Q: What does DFT-PBEsol give for CsKP2O4 [C2] (remark: without LO-TO splitting)?
A: The highest zone-center phonon is 834 cm⁻¹.

Q: What does DFT-r2SCAN give for rhombohedral potassium niobate (remark: without LO-TO splitting)?
A: The highest zone-center phonon is 591 cm⁻¹.
In experiments on it, the highest zone-centre phonon is 600 cm⁻¹ (A1(TO) frequency).